DFT results

r2SCAN+rVV10 with HSE06 band edges predicts that the V_{Sb} defect in ordered In₀.₅Al₀.₅Sb (R3m) (Wyckoff site 3a, x = 0, y = 0, z = 0.62) (remark: further charges may be stable) has a (2−/3−) level relative to the valence band maximum of 1.06 eV and a (2−/3−) level's depth below the conduction band minimum of 0.10 eV. DFT (r2SCAN) gives a Ca₂YIrO₆(10-1) slab (P2₁/c) (O termination above O, O and Ca) an isotropic surface stress f (tensile positive) of 2.6 N/m. DFT (r2SCAN) gives a L21 Co₂FeAl(100) slab (2 Co termination above FeAl) a work function of 4.13 eV. r2SCAN+rVV10 gives a substitutionally disordered alloy of CdGeₓSi₁₋ₓAs₂ (x = 0.875) (I-42d) an average Ge–As nearest-neighbor distance of 2.43 Å and an average Si–As nearest-neighbor distance of 2.37 Å. DFT (r2SCAN) gives Sr₃Si₄P₆ (P2₁/m) a calculated min. direct gap of 0.80 eV. r2SCAN+rVV10 gives MoO₂(TeO₃) (P2₁/c) a 1L electron affinity of 4.77 eV, a layer thickness between outermost atomic planes of 5.66 Å, a layer-to-layer distance in the crystal of 6.85 Å and a min. interlayer contact length of 2.93 Å. r2SCAN+rVV10 with HSE06 band edges gives the Vac_{O} defect in AgVO₃·H₂O (Pnma) (4c (0.45, 0.25, 0.84)) an E_ZPL (hole capture, initial charge 0) of 1.75 eV, a d_FC (hole capture, initial charge state 0) of 1.08 eV, a photoluminescence peak energy for radiative recombination of a valence-band hole with the defect in charge state 0 of 0.67 eV and a photoluminescence linewidth at 300 K for recombination of a valence-band hole with the defect in charge state 0 of 0.57 eV. hybrid DFT (HSE06) gives the (210) surface of PtAsP (P213) (ending in As over half a plane of Pt and P, from the bulk band edges) an ionization potential (IP) of 5.35 eV. r2SCAN with HSE06 band edges predicts that Mg on Cu's site in CuGa3As2Se2 (P-4m2) (in the growth that favours it most) has a formation energy (E_F = E_g/2) of 0.28 eV. DFT (r2SCAN) predicts that Si on Zr's site next to Ta on Zr's site in monoclinic ZrO2 (P21/c) has a (2+/+) level relative to the valence band maximum of -0.04 eV and a (+/−) level relative to the valence band maximum of 3.99 eV. DFT (r2SCAN) gives a BaMg₂Si₂O₇(11-2) slab (C2/c) (Ba (out of BaO) termination above Ba, O (out of BaO) and 4 O) an out-of-plane displacement of outer barium atoms (positive away from the slab centre) of -0.33 Å. hybrid DFT (HSE06) gives a LaMg₂NbN₄(110) slab (Pmn2₁) (La termination above N, from the bulk band edges) an ionization potential (IP) of 3.71 eV. hybrid DFT (HSE06) predicts that an Ag₂HgGeTe₃S(110) slab (Cm) (a half-occupied layer of Te termination above Hg, from the bulk band edges) has an electron affinity (EA) of 4.61 eV. r2SCAN with HSE06 band edges gives the Cl_{O} defect in Y₂O₂(O₂) (C2/m) (4i site at (0.41, 0, 0.56)) a (+/0) level relative to the valence band maximum of 2.08 eV, a (+/0) level's depth below the conduction band minimum of 3.66 eV, a (0/−) level relative to the valence band maximum of 2.61 eV and a (0/−) level's depth below the conduction band minimum of 3.13 eV. r2SCAN+rVV10 with HSE06 band edges predicts that the Br_{Se} defect in CsTeSe₃ (P2₁/c) (4e (0.35, 0.01, 0.71), under optimal growth conditions for forming this defect) (remark: further charges may be stable) has a formation energy (E_F = E_g/2) of 0.80 eV. DFT (r2SCAN) gives electron self-trapping in Nb₂O₂(SO₄)₃ (Pna2₁) a trapping energy of 0.91 eV, an E_c − E_t of 1.92 eV and a lattice deformation energy of 1.01 eV. r2SCAN with HSE06 band edges gives Tb on Ca's site in Ca3MgO4 (Cmmm) (site 4f at 0.25 0.25 0.5) (remark: further charges may be stable) a number of unpaired electrons outside 4f shells in charge state +1 of 0.00 and a number of unpaired electrons outside 4f shells in charge state 0 of 1. r2SCAN+rVV10 predicts that the (001) surface of La2RhBi4 (P-4m2) (ending in 2 Bi over La and, on the other side, ending in La over Bi) has an average surface energy of the two slab faces of 0.82 J m⁻² and a mean tensile surface stress averaged over in-plane directions of 0.0 N/m. DFT (r2SCAN) gives a nearest-neighbor F_{O}–Al_{Mg} pair in magnesium monoxide a lowest energy found at a separation of 3.64 Å relative to the nearest-neighbor pair (charge state +2) of -0.28 eV and a lowest energy found at a separation of 4.7 Å relative to the nearest-neighbor pair (charge state +2) of -0.27 eV. hybrid DFT (HSE06) predicts that a La₇GdO₁₂(011) slab (I2₁2₁2₁) (La₄O₆ termination above LaO₂, from the bulk band edges) has an ionization potential (IP) of 5.07 eV. As measured, La2NiO4 (Cmce) has a volume of 13.39 Å³/atom (diffraction). r2SCAN+U gives La₂NiO₄ (Cmce) a V/N of 13.7 A^3/atom. DFT (r2SCAN) gives an ordered Ga₀.₅Al₀.₅P(001) slab (P-4m2) (a half-occupied layer of Ga termination above P) a surface energy of 1.21 J m⁻². DFT (r2SCAN) gives the neutral V_{La} defect in L21 LaCu₂In (in the lanthanum-rich limit) a formation energy before relaxation of 4.33 eV and a change in total magnetic moment of 0.0 μB. r2SCAN+rVV10 with HSE06 band edges gives the Tb_{Mg} defect in ordered MgTe₀.₂₅Se₀.₇₅ (R3m) (Wyckoff site 3a, x = 0, y = 0, z = 0.49) (remark: further charges may be stable) a number of unpaired electrons outside 4f shells in charge state +1 of 0.00 and a number of unpaired electrons outside 4f shells in charge state 0 of 1. hybrid DFT (HSE06) predicts that Al(HPO₄)(H₂PO₄)·H₂O (P2₁/c) has a calculated single-layer band gap of 7.12 eV. r2SCAN+rVV10 predicts that NiIrSe4 (C2/m) has a V/N of 19.1 A^3/atom. r2SCAN+rVV10 predicts that the (101) surface of GeS (P4/nmm) (ending in Ge over S) has a calculated surface band gap of 0.85 eV. r2SCAN+rVV10 predicts that the (001) surface of CuCrP2S6 (P21/c) (ending in 6 S over Cu, from the bulk band edges) has an electron affinity (EA) of 4.75 eV. r2SCAN with HSE06 band edges gives the Mg_{Ge} defect in ilmenite-type magnesium metagermanate (remark: further charges may be stable) a ZPL position for electron capture by a center of charge -1 of 3.41 eV, a lattice relaxation energy for electron capture by the -1 charge state of 1.25 eV, an average phonon energy for electron capture in charge state -1 of 63 meV, a lower bound on the Huang–Rhys factor S for electron capture in charge state -1 of 19.8, a classical activation energy for non-radiative electron capture by a centre of charge -1 of 0.93 eV and a free-to-bound emission peak (radiative electron capture, initial q = -1) of 2.16 eV. r2SCAN+rVV10 with HSE06 band edges predicts that As on S's site in Zn4(P2S6)3 (C2/m) (site 4i at 0.4 0 0.12) has a photoluminescence linewidth at 300 K for recombination of a valence-band hole with the defect in charge state -1 of 0.54 eV. DFT (r2SCAN) predicts that a La₃AgZn₂(100) slab (P4/mmm) (a half-occupied layer of La termination above AgZn₂) has a surface energy of 1.13 J m⁻². DFT (r2SCAN) gives an ordered Mg₀.₅Cd₀.₅(101) slab (Pmma) (Mg termination above Cd) an out-of-plane displacement of outer magnesium atoms (positive away from the slab centre) of -0.12 Å.